DFT results

Calculations on a neutral bismuth-on-germanium antisite (BiGe) in a sheet of GeBi₂Te₄ (under +1% of biaxial strain in its plane, 28-atom cell, from the pure elements) with r2SCAN (remark: doubtful: it includes the strain energy of another functional's geometry) yield an E_f of 0.1 eV. With PBEsol, we obtain for the (11-20) surface of KMgNiO6I (P312) (10.4 Å film) a CBM depth below vacuum of 5.1 eV. With r2SCAN, we obtain for antimony incorporated on the silicon sublattice (SbSi) in ordered Ge₀.₈₇₅Si₀.₁₂₅ (Pmn2₁, orthorhombic) (1 in 4) a unit cell dimension a of 4.034 Å, a lattice constant b of 13.15 Å, a c of 6.949 Å, an average nearest-neighbor distance at the 4-coordinate dopant site of 2.642 Å and a volumetric strain based on volume per atom of 2.821 %. With PET-OMat-S (machine-learned potential), we obtain for a neutral aluminum-site vacancy (VAl) (next to 4 As) in ordered AlAs₀.₅Sb₀.₅ (P4̄m2, tetragonal) (32-atom cell, from the pure elements) an E_f of 3.6 eV. With rigid-ion Morse (force field), we obtain for anatase-type ZrO2 (I41/amd) a mean atomic volume of 14 Å³ per atom. When ZrO2 (P21/c) is measured, the volume is 11.74 Å³/atom (diffraction). Calculations on a (112̄0) slab of Li₂MgSnGe₂ (R3m, rhombohedral) (4.5 Å film) with PBE yield an ionization potential of 3.9 eV. With r2SCAN, we obtain for TaTi (Pm-3m) a density of electronic states g(E) within roughly 0.4 eV on either side of the Fermi level of 1.761 states/eV per atom. With vdW-DF, we obtain for a (001) slab of CoCuTe₄ (P2₁/c, monoclinic) (12.7 Å film) a WF of 4.6 eV. With PBEsol, we obtain for AgSn₂ (I4/mmm, tetragonal) a formation energy per atom of 0.0 eV per atom. Calculations on MnRuP₂ (Pmc2₁, orthorhombic) with MACE-MPA-0 (machine-learned potential) yield a mean atomic volume of 12 Å³ per atom. Calculations on copper indium oxide (CuInO₂) (P3m1, trigonal) with revPBE yield a density of electronic states g(E) within roughly 0.2 eV on either side of the Fermi level of 0.456 states/eV per atom and a ⟨v_F⟩ of 1.763 10⁵ m/s. Calculations on the (100) surface of LaSi2TaO8 (I-4m2) (10.4 Å film) with PBE yield a computed E_g^dir of 2.992 eV. With WC, we obtain for Ga₅AlP₃As₃ (Pm, monoclinic) a computed widest DOS gap near the Fermi level E_F of 1.146 eV and a computed energy gap between occupied and unoccupied states of 1.146 eV. Calculations on ordered Hf₀.₅Zr₀.₅O₂ (C2/m, monoclinic) with PBEsol (remark: doubtful: it includes the strain energy of another functional's geometry) yield a formation energy per atom of -3.6 eV per atom. With r2SCAN+rVV10, we obtain for a neutral nitrogen-site vacancy (VN) (site 2 of 3) in ordered Sc₀.₈In₀.₂N (R3̄m, rhombohedral) (30-atom cell, from the pure elements) (remark: doubtful: it includes the strain energy of another functional's geometry) an E_f of 2.7 eV. Calculations on a sheet of WSSe (P-3m1) (2 layers) with LDA yield an ionization potential of 5.9 eV. With PBE, we obtain for a (100) slab of AgCuAl (I4mm, tetragonal) (7.9 Å film) a WF of 4.1 eV. With B3LYP, we obtain for the (11-20) surface of Al2AsBi (P3m1) (12.8 Å film) a computed E_g^dir of 1.639 eV. Calculations on AlIn₃Ga₂Sb₆ (P1, triclinic) with HSE03 (remark: doubtful: it includes the strain energy of another functional's geometry) yield a mixing enthalpy with respect to Cc In₂GaSb₃ and Cc Al₂GaSb₃ of 2.676 meV/atom. Calculations on ordered Mg₀.₅Cd₀.₅S₀.₂₅Se₀.₂₅Te₀.₅ (Pmm2, orthorhombic) with LDA yield a formation energy per atom of -0.7 eV per atom. Calculations on gold incorporated on the cadmium sublattice (AuCd) (site 3 of 4) in Cd₆SSe₅ (R3, rhombohedral) (1 in 12) with r2SCAN+D3(BJ) (remark: doubtful: it includes the strain energy of another functional's geometry) yield a substitution energy E_sub of 2.5 eV. Calculations on the (0001) surface of 4H-Ag (P63/mmc) (7.0 Å film) with EAM (force field) yield a specific surface energy of 0.6 J/m2. In the lab, Ag (Fm-3m) shows a mean surface energy of 1.12 J/m² (at the melting point). With PBEsol+D3(BJ), we obtain for ordered In₀.₆Al₀.₄As₀.₈Sb₀.₁P₀.₁ (P1, triclinic) (remark: doubtful: it includes the strain energy of another functional's geometry) a mixing enthalpy with respect to Cm In₃Al₂As₄Sb and Cm In₃Al₂As₄P of 1.509 meV/atom. With r2SCAN, we obtain for a (112̄0) slab of ordered Al₂P₀.₅Sb₀.₅Bi (P3m1, trigonal) (4.3 Å film) a CBM depth below vacuum of 3.6 eV. Calculations on a (100) slab of MnFeCo (I4mm, tetragonal) (5.6 Å film) with r2SCAN yield a density of electronic states g(E) within roughly 0.2 eV on either side of the Fermi level of 0.710 states/eV per atom, a near-E_F spin polarization of -34.18 % and a maximum site-projected spin moment of 3.941 μ_B. Calculations on Ag2As2S3Se3 (Cm) with PET-OMat-S (machine-learned potential) yield a maximum phonon frequency at Γ (simulation cell) of 401.8 cm⁻¹. With LDA, we obtain for the (100) surface of Ti2SiGe (Pmn21) (5.5 Å film) a WF of 4.3 eV. Calculations on the (100) surface of HfO2 (P42/nmc) (3.6 Å film) with HSE06@PBE yield a CBM depth below vacuum of 1.7 eV. When HfO2 (phase not stated) is measured, the electron affinity is 2.5 eV. Calculations on V₄Co₃Ni₅Sn₄ (P4̄3m, cubic) with AM05 (remark: doubtful: it includes the strain energy of another functional's geometry) yield a formation energy per atom of -0.1 eV per atom. Calculations on an ultrathin sheet of zirconium(IV) telluride (ZrTe₂) (P3̄m1, trigonal) (4 layers) with LDA yield a density of electronic states g(E) within roughly 0.2 eV on either side of the Fermi level of 0.332 states/eV per atom. With PBE, we obtain for a (110) slab of TiRu₂Cu (P4/mmm, tetragonal) (6.5 Å film) (remark: doubtful: it includes the strain energy of another functional's geometry) a specific surface energy of 2.2 J/m2. With PBE+D3(BJ), we obtain for MgNSe₃ (R3̄, rhombohedral) a mean atomic volume of 20 Å³ per atom.